Calculated properties

Compound, Space group, Case, measured, Theory, Cell volume per atom [A^3/atom]
Al1 As1 B1 N1, #25, -, -, DFT (LDA), 12
Co5 Pd1, #187, "biaxial ε∥ = +2.4%, (11-20) plane", -, DFT-PBE, 12
Bi2Ti2O7, Fd-3m, -, -, LAK, 13
WSeTe, P3m1, -3.6% biaxial strain in the (0001) plane, -, PBE+rVV10L, 22
Mo1 O6 Te1, #123, -, -, DFT-PBE, 15
CrVO4, Cmmm, -, CrVO4 (Cmcm): volume = 11.38 Å³/atom (diffraction), DFT-PBEsol, 9
Ag4 Cd2 Pd1 Zn1, #166, -, -, MACE-MPA-0 (machine-learned potential), 18
FeB-type titanium monosilicide, -, -, -, DFT-PBEsol, 15